RhCo3O (space group Pm-3m) was studied in r²SCAN, where its V/N equals 11.3 Å3/atom.
Co<sub>2</sub>Fe<sub>6</sub>NiPd (space group P4mm, No. 99) was studied in GGA-PBEsol, where its V/N equals 11.5 Å3/atom.
zincblende SZn (space group F-43m, No. 216) was studied in rVV10, where its V/N equals 20.3 Å3/atom. As measured, it has a volume of 19.84 Å³/atom (diffraction).
Within r²SCAN, BaGe<sub>7</sub>P<sub>10</sub> (space group P1, No. 1) is found to have a V/N of 22.1 Å3/atom.
Nb7Co6 (space group R-3m) (+1.5% uniaxial strain along [11-20]) was studied in PET-OMat-S (machine-learned potential), where its V/N equals 14.5 Å3/atom.
CrMn<sub>3</sub>Ni<sub>2</sub> (space group Amm2, No. 38) (+0.8% (001) biaxial strain) was studied in PET-OMAD-S (machine-learned potential), where its V/N equals 10.5 Å3/atom.
C6H8N2Se2 (space group P21/c) was studied in r2SCAN+D3(BJ)+SOC, where its V/N equals 11.5 Å3/atom.
AuRuTi<sub>4</sub> (space group P4/mmm, No. 123) (uniaxial strain ∥ [001]: +2.4%) was studied in GGA-PBEsol, where its V/N equals 15.8 Å3/atom.
Zr3Ti2S7Se3 (space group P3m1) was studied in rev-vdW-DF2, where its V/N equals 21.9 Å3/atom.
Within GGA-PBEsol, Ni<sub>4</sub>Sn<sub>4</sub>Y<sub>3</sub> (space group Immm, No. 71) is found to have a V/N of 19.1 Å3/atom.
ordered Ba<sub>0.5</sub>Sr<sub>0.5</sub>AgAuSnSe<sub>4</sub> (space group P2, No. 3) was studied in HSE, where its V/N equals 29.0 Å3/atom.
Within HSE06+D3, C<sub>10</sub>H<sub>6</sub>Se<sub>2</sub> (space group P-1, No. 2) (-1% (001) biaxial strain) is found to have a V/N of 12.0 Å3/atom. Experiment gives unstrained C10H6Se2 (P-1) a volume of 12.25 Å³/atom (298 K, diffraction).
Within PET-OMAD-S (machine-learned potential), CsCl-type AlRu is found to have a V/N of 13.2 Å3/atom. Measurements on it find a volume of 13.39 Å³/atom (diffraction).
stannite Cu2ZnGeSe4 (space group I-42m) (+2% biaxial strain in the (100) plane) was studied in CAM-B3LYP, where its V/N equals 22.7 Å3/atom. In the lab, unstrained Cu2ZnGeSe4 (I-42m) shows a volume of 21.73 Å³/atom (diffraction).
Within GGA-PBEsol, AlCu<sub>2</sub>O<sub>4</sub>Sc (space group R-3m, No. 166) is found to have a V/N of 11.3 Å3/atom.
Within r²SCAN, AsPd<sub>5</sub> (space group C2/m, No. 12) is found to have a V/N of 15.1 Å3/atom. When AsPd5 (C2) is measured, the volume is 14.81 Å³/atom (diffraction).
C<sub>12</sub>H<sub>12</sub>Te<sub>4</sub> (space group C2/m, No. 12) (at a pressure of 4.5 GPa) was studied in rVV10, where its V/N equals 11.1 Å3/atom.
WC-type NTa was studied in GGA-PBEsol, where its V/N equals 10.6 Å3/atom. In the lab, it shows a volume of 10.78 Å³/atom (diffraction).
MgPb<sub>2</sub>S<sub>3</sub> (space group Amm2, No. 38) was studied in SevenNet-0 (machine-learned potential), where its V/N equals 25.3 Å3/atom.
Within SevenNet-0+D3(BJ) (machine-learned potential), ordered GaTe<sub>0.125</sub>Se<sub>0.5</sub>S<sub>0.375</sub> (space group P3m1, No. 156) (at a pressure of 4 GPa) is found to have a V/N of 21.6 Å3/atom.
Al<sub>4</sub>C<sub>4</sub>Si (space group P6<sub>3</sub>mc, No. 186) (-1% (0001) biaxial strain) was studied in r²SCAN, where its V/N equals 11.0 Å3/atom. As measured, unstrained Al4C4Si (P63mc) has a volume of 11.20 Å³/atom (298 K, diffraction).
SeTe<sub>2</sub> (space group R3m, No. 160) (at a pressure of 0.5 GPa) was studied in r2SCAN+D3(BJ), where its V/N equals 30.3 Å3/atom.
Within GGA-PBEsol, CaMn2P2 (space group I4/mmm) is found to have a V/N of 14.4 Å3/atom.
Within GGA-PBEsol, InGa2AlAs4 (space group Pm) (+0.75% uniaxial strain along [100]) is found to have a V/N of 24.3 Å3/atom.
Ba<sub>3</sub>C<sub>3</sub>N<sub>3</sub>Rh (space group P6<sub>3</sub>/m, No. 176) was studied in GGA-PBEsol, where its V/N equals 20.9 Å3/atom.
Within GGA-PBEsol, Hg2Cd2S3Te (space group P4mm) is found to have a V/N of 22.7 Å3/atom.
Mo<sub>8</sub>Ru (space group I4/mmm, No. 139) was studied in GGA-PBEsol, where its V/N equals 15.2 Å3/atom.
C<sub>16</sub>Co<sub>2</sub>F<sub>24</sub>Se<sub>8</sub> (space group P-1, No. 2) was studied in r2SCAN+rVV10, where its V/N equals 14.6 Å3/atom.
Within r²SCAN, Mg5BeNiSe8 (space group Immm) is found to have a V/N of 20.4 Å3/atom.
Pd<sub>11</sub>Zr<sub>9</sub> (space group I4/m, No. 87) was studied in r²SCAN, where its V/N equals 18.4 Å3/atom.
Within LDA, Cd<sub>3</sub>In<sub>4</sub> (space group R-3m, No. 166) (remark: doubtful: it relaxed to a cell whose proportions differ from the given one's by over 8%) is found to have a V/N of 23.1 Å3/atom.
Within r²SCAN, GaIn4AsP4 (space group R3m) is found to have a V/N of 25.1 Å3/atom.